DFT results

When high-temperature lithium tetrahydroborate is calculated with r2SCAN meta-GGA, the enthalpy of formation is -0.34 eV atom⁻¹. In experiments on LiBH4 (Pnma), the formation enthalpy is -46.37 kcal/mol (298 K).
When CrVW2O8 [C2/m] is calculated with r2SCAN+U, the largest site-resolved magnetic moment is 2.48 Bohr magnetons, the J_s is 0.63 T and the energy gain of the FM state over the most stable alternative spin configuration is 6 meV per magnetic atom.
When KBiS2 [R-3m] is calculated with r2SCAN meta-GGA, the atomic volume is 27.3 Å3/atom. Measurements on KBiS2 (R-3m) find a volume of 27.18 Å³/atom (293 K, diffraction).
When Fe3B2 [P4/mbm] is calculated with a learned potential, at 300 K with vibrations, on a structure that the potential relaxed and DFT didn't, the V(300 K) from an ML potential including phonons is 8.81 Å3/atom.
We ran r2SCAN meta-GGA on Li2Sc(HPO4)(PO4) [P21] and found that its density ρ is 2.80 g/cm³, its energy relative to competing phases is -2 meV/atom and its cohesive energy is 5.44 eV atom⁻¹.
We ran AFQMC on cohesion (against r2SCAN) on Rb2Mg2S3 [C2/m] and found that its AFQMC correction to E_coh is 0.02 eV atom⁻¹.
When MgGeTeO6 [P-31c] is calculated with r2SCAN meta-GGA, the density ρ is 5.47 g/cm³, the energy relative to competing phases is -3 meV/atom and the cohesive energy is 4.56 eV atom⁻¹.
When MgPdAu4 [C2/m] is calculated with r2SCAN meta-GGA, the density ρ is 15.06 g/cm³, the energy relative to competing phases is 28 meV/atom, the cohesive energy is 3.58 eV atom⁻¹ and the DOS at the Fermi level is 0.28 per eV per atom.
We ran HSE06 hybrid DFT on zinc-blende cobalt monoxide and found that its calculated smallest direct band-gap energy E_g,dir is 2.51 eV.
When LaNi2Sn2 [P4/nmm] is calculated with the RPA on formation and cohesion (on r2SCAN's orbitals) (remark: from white Sn), the energy of formation from the elements within the RPA is -0.62 eV atom⁻¹.
When MgBe2Te3 [Cc] is calculated with r2SCAN+rVV10, the density ρ is 4.57 g/cm³, the energy relative to competing phases is 45 meV/atom and the cohesive energy is 3.46 eV atom⁻¹.
We ran r2SCAN meta-GGA on karrooite (magnesium dititanate) and found that its r2SCAN full-QHA average linear CTE at 300 K is 7.4 ppm/°C and its proportion of the positive part of the thermal expansion coefficient α at 300 K cancelled by phonons with Grüneisen parameter γ < 0, from the r2SCAN functional is 5 %. Experimentally, it has a linear thermal expansion coefficient of 10 10⁻⁶/K (polycrystal, 99.9% dense, 323 to 1273 K, thermomechanical analysis).
When Co4GaGe3 [R3] is calculated with PBEsol+DMFT at 600 K with a fixed double counting, the magnetic-ion PDOS normalized to the total DOS at the poorer DMFT gap edge (0 when the gap is absent or determined by a wide band) is 0.00 %.
When Sr2CuTeO6 [I4/m] is calculated with G₀W₀@HSE06, the minimum direct quasiparticle gap within a single spin channel (G_0W_0, HSE06 starting point) is 4.70 eV, the CBM exchange splitting (G0W0, HSE06 starting point) is 0.00 eV, the QP energy gap E_g from HSE06-based G0W0 is 4.64 eV and the VBM exchange splitting ΔE_ex (G₀W₀/HSE06) is 0.00 eV.
When Mg2Ti5C3 [R-3m] is calculated with r2SCAN meta-GGA, the enthalpy of formation is -0.65 eV atom⁻¹.
When the (110) surface of Hf3GeO8 [I-42m] is calculated with r2SCAN meta-GGA, the surface energy γ is 1.65 J/m2.
When the (100) surface of rock-salt strontium sulphide is calculated with r2SCAN+rVV10, the ionization potential is 4.77 eV.
When cubic CsSnCl3 [Pm-3m] is calculated with r2SCAN+rVV10, the atomic volume is 33.6 Å3/atom. In the lab, CsSnCl3 (Pm-3m) shows a volume of 33.35 Å³/atom (diffraction).
We ran HSE06 hybrid DFT on LaErO3 [Pnma] and found that its atomic volume is 14.9 Å3/atom. Experimentally, LaErO3 (Pnma) has a volume of 15.00 Å³/atom (diffraction).
We ran PBEsol+DMFT at 600 K, paramagnetic on Co3MnO8 [P63mc] and found that its max. local √⟨m_z²⟩ (DMFT) is 3.10 Bohr magnetons, its largest long-time local moment (z component, paramagnetic DMFT) is 2.85 Bohr magnetons and its calculated energy gap of the paramagnetic state from dynamical mean-field theory is 0.0 eV.
When Pu3Co [Cmcm] is calculated with r2SCAN meta-GGA, the enthalpy of formation is -0.03 eV atom⁻¹.
When Tl3OCl [P63/mmc] is calculated with r2SCAN+rVV10, the shear modulus G is 8 GPa and the Young's modulus of elasticity is 22 GPa.
When Th2NiZnGe2 [Pmm2] is calculated with r2SCAN meta-GGA, the atomic volume is 21.0 Å3/atom.
When MgMo2O4 [Fd-3m] (u: 4.2, double counting: following, bands: r2scan, kelvin: 600) is calculated with r2SCAN+DMFT at 600 K with U = 4.2 eV, the magnetic-ion PDOS normalized to the total DOS at the poorer DMFT gap edge (0 when the gap is absent or determined by a wide band) is 85 %.
We ran HSE06 hybrid DFT on CuPt-ordered GaAlAs2 and found that its calculated smallest direct band-gap energy E_g,dir is 1.77 eV.
When niobium(II) sulfide [P-6m2] is calculated with r2SCAN meta-GGA, the net spin moment is 0.00 μ_B/atom.
When the (210) surface of LiPrSb [Pnma] is calculated with r2SCAN meta-GGA, the electron work function is 3.34 eV.
We ran r2SCAN+U on CuCdF4 [I4/mcm] and found that its enthalpy of formation is -2.20 eV atom⁻¹.
When spinel cobalt rhodium oxide is calculated with HSE06 hybrid DFT, the calculated smallest direct band-gap energy E_g,dir is 2.74 eV, the calculated band gap in the presence of spin-orbit coupling is 2.72 eV, the density ρ is 7.12 g/cm³ and the energy relative to competing phases is -93 meV/atom.
When cubic perovskite strontium ferrate(IV) [Pm-3m] is calculated with r2SCAN, Reuss's bound at 300 K, the r2SCAN Reuss-averaged bulk modulus at 300 K is 152.1 GPa. In experiments on it, the bulk modulus is 146 GPa.
When the (211) surface of Sr2Rh [Fm-3m] is calculated with r2SCAN meta-GGA, the electron work function is 2.49 eV.
When BaBi2O4 [C2/m] is calculated with r2SCAN meta-GGA, the average voltage vs. Li down to 1.5 V is 1.76 V, the capacity for lithium uptake on discharge to 1.5 V is 260 mAh/g, the relative volume change upon reaction with lithium down to 1.5 V is 24 % and the fraction of the capacity that full reduction of Bi could account for is 100 %.